Calculated properties

Crystal; Symmetry; System; Theory; Remark; Result; experiment
cubic PtZnIn; F-43m, cubic; -; PBEsol; without LO-TO splitting; ω_max(Γ) 162 cm-1; -
tetragonal MgZnGaAl₂; I4mm, tetragonal; point defect Li_Mg, 1 in 5; LDA; -; density of states within about 0.4 eV of the Fermi energy 0.236 states/eV per atom; -
orthorhombic NbVO₅; Pnma, orthorhombic; point defect In_V, 1 in 4; LDA; doubtful; total magnetization of the cell 2.002 Bohr magnetons; -
rhombohedral CaTiSb₂; R3m, rhombohedral; (11-20) face, 6.0 Å film; r²SCAN; -; γ_surf 0.8 J m⁻²; -
Ti5In2N3; R-3m; Pb substituting for In, 1 in 8; r2SCAN+rVV10+SOC; doubtful: it includes the strain energy of another functional's geometry; substitution energy E_sub 0.8 eV; -
hexagonal PtZn₂Al; P6₃/mmc, hexagonal; point defect Si_Al, 1 in 8; r²SCAN; -; "a-axis lattice constant 4.208 Å; length of lattice vector c 8.028 Å; average of the 3 shortest interatomic distances from the doping site 2.362 Å; lattice volume change on a per-atom basis -0.385 %"; -
W2SSeTe2; P3m1; neutral W-on-Te antisite (site 2 of 2), 24-atom cell; HSE06; -; "computed maximum gap around the Fermi energy 0.436 eV; computed occupied-unoccupied gap 0.000 eV"; -
rhombohedral Rb₃TiCl₆; R-3, rhombohedral; -; PBEsol; -; "Voigt–Reuss–Hill shear modulus 4.02 GPa; VRH Young's modulus 11.14 GPa; elastic constant C11 29.10 GPa; elastic constant C12 15.34 GPa; elastic constant C13 10.05 GPa; elastic constant C33 20.34 GPa"; -
tetragonal TiAu₅Zn₄; P4/mmm, tetragonal; -; PBEsol; -; near-E_F spin polarization 5.26 %; -
tetragonal Sr₂LaCoMnO₇; I4mm, tetragonal; neutral point defect V_Sr (9-fold site), 48-atom cell, from the pure elements; HSE06; doubtful: it includes the strain energy of another functional's geometry; E_f 8.2 eV; -
orthorhombic TaIr; Pmma, orthorhombic; point defect Sb_Ta (site 1 of 2), 1 in 12; PBEsol; -; substitution energy E_sub 1.7 eV; -
cubic Ta₃Pd; Pm-3n, cubic; point defect Zn_Pd, 1 in 8; PBEsol; -; density of states within about 0.4 eV of the Fermi energy 0.950 states/eV per atom; -
cubic GdNi₇O₁₂; Im-3, cubic; point defect Zn_Ni (6-fold site), 1 in 14; r²SCAN; -; "density of states within about 0.4 eV of the Fermi energy 0.282 states/eV per atom; near-E_F spin polarization -5.58 %; total magnetization of the cell 25.91 Bohr magnetons; largest local magnetic moment (spin contribution) 6.754 Bohr magnetons"; -
tetragonal MgHf₂Pd₉; P4/mmm, tetragonal; neutral point defect Pd_Hf, 24-atom cell; HSE06; -; density of states within about 0.4 eV of the Fermi energy 0.450 states/eV per atom; -
Mg2LaCd3; Amm2; -; PBEsol; -; average volume per atom 24 Å3/atom; -
ferroelectric LiTaO3; R3c; -; PBEsol; -; "a-axis lattice constant 5.144 Å; length of lattice vector c 13.78 Å; ρ_calc 7.442 g/cm3; mean nearest-neighbour (NN) spacing 1.945 Å; mean nearest-neighbour (NN) distance of lithium for a coordination number of 6 2.161 Å"; a = 5.159, c = 13.745 Å (powder XRD), density 7.5 g/cm³ (single crystal)